Calculated properties

Crystal  Space group  Case  Theory  Remark  Result  measured
TlSeS  #5  (1 0 0) surface  r²SCAN+rVV10  perhaps lowered by a distortion  specific surface energy 0.32 J m-2  -
MnFeCo2  #123  -  r2SCAN  -  mean atomic volume 11.5 A^3/atom  -
α-Sn  Fd-3m  -  r2SCAN  -  heat of formation 0.00 eV per atom  formation enthalpy = -2.09 kJ/mol (grey tin, 298 K, relative to white tin)
Cu2Zn3O2(AsO4)2  #2  -  r²SCAN+U+rVV10  -  theoretical density 5.42 g/cc  -
hexagonal Ni2Si  -  -  r2SCAN  -  net magnetization 0.00 μ_B/atom  -
half-Heusler TiPdSn  #216  -  r2SCAN  -  theoretical density 7.70 g/cc; E_hull (compound itself excluded from the hull) -105 meV per atom; atomisation energy per atom 4.63 eV per atom  -
V2Rh5Si  #55  (0 1 0) surface  r2SCAN  -  specific surface energy 2.41 J m-2  -
trirutile Ta2VO6  -  -  HSE06  -  net magnetization 0.00 μ_B/atom  -
NaCaBr3  #148  (0001) surface  r2SCAN  -  IP 8.14 eV  -
CaRh  #63  -  r2SCAN  the magnetic order is undecided  net magnetization 0.00 μ_B/atom  -
Cs2RuO4  #62  -  r2SCAN  -  maximum atomic magnetic moment μ_max 0.79 μB; μ0M 0.00 T; energetic preference for ferromagnetism over the lowest-lying alternative ordering -2 meV per magnetic atom  -
MnWO4  #13  -  r²SCAN+U  -  maximum atomic magnetic moment μ_max 4.18 μB; μ0M 0.00 T; energetic preference for ferromagnetism over the lowest-lying alternative ordering -6 meV per magnetic atom  ordered moment = 4.5 μB (wolframite, monoclinic P2/c, for Mn, 9 K, neutron diffraction)
Rb3AsS3  #198  -  r²SCANh  -  negative of the reaction energy for O2 uptake 4.92 eV per molecule; first-step gravimetric O2 capacity 9.0 %  -
(HI)(I2)  #14  (1 0 -2) surface  r²SCAN+rVV10  -  specific surface energy 0.10 J m-2  -
GaHf3N2  P-6m2  -  r2SCAN  -  theoretical density 12.43 g/cc; E_hull (compound itself excluded from the hull) 89 meV per atom; atomisation energy per atom 6.64 eV per atom; DOS at EF 0.42 per eV per atom  -
K2LiMnH6  #164  (10-10) surface  r2SCAN  -  IP 1.94 eV  -
Ga2GeSe  I-42d  compare: mixture  LDA against the same mixture relaxed again  -  LDA energy relative to the mixture of competing phases 8 meV per atom  -
Sc2Ni2Sn  #65  (0 1 0) surface, treated as non-magnetic  r2SCAN  -  vacuum work function 4.75 eV  -
MgCd2Se3  #44  -  r2SCAN  -  G 16 GPa; modulus of elasticity 43 GPa  -
Na2LiAlH6  #225  reaction: release_H2  the RPA on a reaction (on r²SCAN's orbitals)  -  energy cost of H2 loss within the random-phase approximation (RPA) 0.67 eV per molecule  -
defect chalcopyrite CdIn2Te4  #82  -  HSE06+D3  -  calculated lowest direct bandgap 1.72 eV; calculated E_gap with SO coupling 1.41 eV; theoretical density 6.03 g/cc; E_hull (compound itself excluded from the hull) -19 meV per atom  smallest direct gap = 1.25 eV (293 K, unpolarized, optical absorption), band gap = 1.27 eV (optical absorption), density = 5.9 g/cm³ (defect chalcopyrite)
CuGa2AsSe2  #119  -  HSE06  -  calculated lowest direct bandgap 0.94 eV  -
2H-SnS2  P-3m1  -  AFQMC on cohesion (with the RPA's size correction)  -  E_coh (AFQMC) 3.652 eV per atom; correlation share of E_coh 52 %  cohesive energy = 3.49 eV per atom (heats of formation)
Ca(SCN)2  C2/c  -  r2SCAN  -  G 19 GPa; modulus of elasticity 47 GPa  -
Y2Cu2O5  #33  -  r²SCAN+U  -  heat of formation -2.54 eV per atom  formation enthalpy = -2210 kJ/mol (powder, 298.15 K)
SmCrTeO6  P-31c  -  HSE06  -  theoretical density 6.20 g/cc; E_hull (compound itself excluded from the hull) -25 meV per atom  -
γ-Cu2V2O7  -  -  spin-polarised G₀W₀@HSE06 (with r²SCAN+U's spin-orbit coupling added)  -  CBM spin splitting (G0W0+SOC, HSE06 starting point) 0.00 eV; HSE06+G0W0 band gap with spin-orbit coupling 4.23 eV; HSE06+G0W0+SOC energy of the lowest empty d level relative to the conduction band minimum 0.00 eV  -
TaB  Cmcm  -  PBEsol  -  mean atomic volume 11.1 A^3/atom  volume = 11.21 Å³/atom (diffraction)
ilmenite-type ZnTiO3  -  (10-17) surface  r²SCAN+U+rVV10  -  specific surface energy 1.07 J m-2  -
BaSr3Y2Os2O12  Pn-3  -  HSE06  -  calculated band gap 2.03 eV  -
PbAlO(BO3)  #62  (1 1 1) surface  r2SCAN  perhaps lowered by a distortion  specific surface energy 1.02 J m-2  -
triclinic CuWO4  P-1  double counting: following, bands: pbesol, kelvin: 600  PBEsol+DMFT at 600 K with no U on the anions, paramagnetic  -  largest long-lived local moment along one axis in paramagnetic DMFT 0.77 μB; max. local √⟨m_z²⟩ (DMFT) 0.91 μB  -